Simulation summary

wurtzite GaN [P63mc, #186], +1.5% biaxial strain in the (0001) plane
functional: DFT-r2SCAN
volume: 11.9 Å³ per atom
experiment: unstrained GaN (P63mc): volume 11.52 Å³/atom (diffraction)

LuSe2Tl [R-3m, #166]
functional: PET-OMat-S (machine-learned potential)
volume: 28.5 Å³ per atom

S2Se2SnTa [P-6m2, #187]
functional: PBE+D3(BJ)
volume: 21.6 Å³ per atom

rock salt SeSr, +2% biaxial strain in the (001) plane
functional: PET-MAD-S 1.6 (machine-learned potential)
volume: 31.9 Å³ per atom
experiment: unstrained SeSr (Fm-3m): volume 30.23 Å³/atom (diffraction)

baddeleyite-type HfO2, -1.5% biaxial strain in the (001) plane
functional: DFT-PBE
volume: 11.5 Å³ per atom
experiment: unstrained HfO2 (P21/c): volume 11.53 Å³/atom (diffraction)

HFeO2 [C2/c]
functional: PET-OMat-S (machine-learned potential)
remark: doubtful: this method may have relaxed the cell to another structure than the given one
volume: 9.2 Å³ per atom
experiment: HFeO2 (Cmc21): volume 9.31 Å³/atom (diffraction)

IrCu2Sn [R3m], at 2.5 GPa
functional: DFT-PBEsol
volume: 14.0 Å³ per atom

InGa2BSb4 [Pmm2]
functional: DFT-PBEsol
volume: 27.0 Å³ per atom

Tm2PtCrO6 [P21/c]
functional: PBE+U
volume: 11.6 Å³ per atom

SSeSn2 [R-3m, #166]
functional: PET-OMat-S (machine-learned potential)
volume: 26.4 Å³ per atom

AlBi2In [P3m1, #156]
functional: DFT-PBE
volume: 36.6 Å³ per atom

GaAlS3 [C2/m]
functional: PET-MAD-S 1.6 (machine-learned potential)
volume: 19.0 Å³ per atom

MoGeSi [I4mm], +0.75% uniaxial strain along [001]
functional: DFT-PBEsol
volume: 14.1 Å³ per atom

Ba2O9SrTi3 [Cm, #8], +1.5% biaxial strain in the (001) plane
functional: rigid-ion Morse (force field)
remark: doubtful
volume: 12.8 Å³ per atom

TiO2 [P42/nmc], at 8 GPa
functional: LAK
volume: 9.6 Å³ per atom
experiment: TiO2 (P42/mnm) at ambient pressure: volume 10.38 Å³/atom (diffraction)

SnWO5 [I4mm], at 4 GPa
functional: DFT-PBEsol
volume: 17.9 Å³ per atom

Ti2CN [P4/mmm]
functional: revPBE
volume: 10.0 Å³ per atom

Mg3P4Sb2 [P-43m, #215]
functional: DFT-PBEsol
volume: 25.3 Å³ per atom

CuHf [P-6m2, #187]
functional: MACE-MPA-0 (machine-learned potential)
volume: 17.9 Å³ per atom

Ga2InSb3 [Cm, #8]
functional: PET-MAD-S 1.6+D3(BJ) (machine-learned potential)
volume: 30.4 Å³ per atom

HfPtSe4 [P2/m]
functional: PBE+D3(BJ)
volume: 22.4 Å³ per atom

Al2PSb [P3m1, #156]
functional: PET-MAD-S 1.6+D3(BJ) (machine-learned potential)
volume: 24.5 Å³ per atom

InGa3N4 [Pm]
functional: PET-OMAD-S (machine-learned potential)
volume: 12.4 Å³ per atom

rock-salt AgBr [Fm-3m]
functional: DFT-PBEsol
volume: 22.8 Å³ per atom
experiment: volume 24.07 Å³/atom (diffraction)

BN2Sc [C2/m, #12], -1.2% biaxial strain in the (001) plane
functional: DFT-PBE
volume: 9.3 Å³ per atom

Zn2SeTe [P3m1]
functional: DFT (LDA)
volume: 24.1 Å³ per atom

C4GePb5 [P3m1, #156]
functional: CHGNet 0.3.0 (machine-learned potential)
remark: doubtful: it relaxed to a cell whose proportions differ from the given one's by over 8%
volume: 21.0 Å³ per atom

HfO4Zr [P-4m2, #115], -0.5% biaxial strain in the (110) plane
functional: DFT-PBE
volume: 11.3 Å³ per atom

Mg3O4Zn [C2/m, #12], +1.5% biaxial strain in the (001) plane
functional: PET-OMat-S (machine-learned potential)
volume: 10.0 Å³ per atom

GaScAlN3 [Imm2]
functional: DFT (LDA)
volume: 9.5 Å³ per atom

SbTe [Fm-3m, #225]
functional: LAK
volume: 33.2 Å³ per atom

MoN2Ti3 [Pc, #7]
functional: DFT-PBEsol
volume: 12.1 Å³ per atom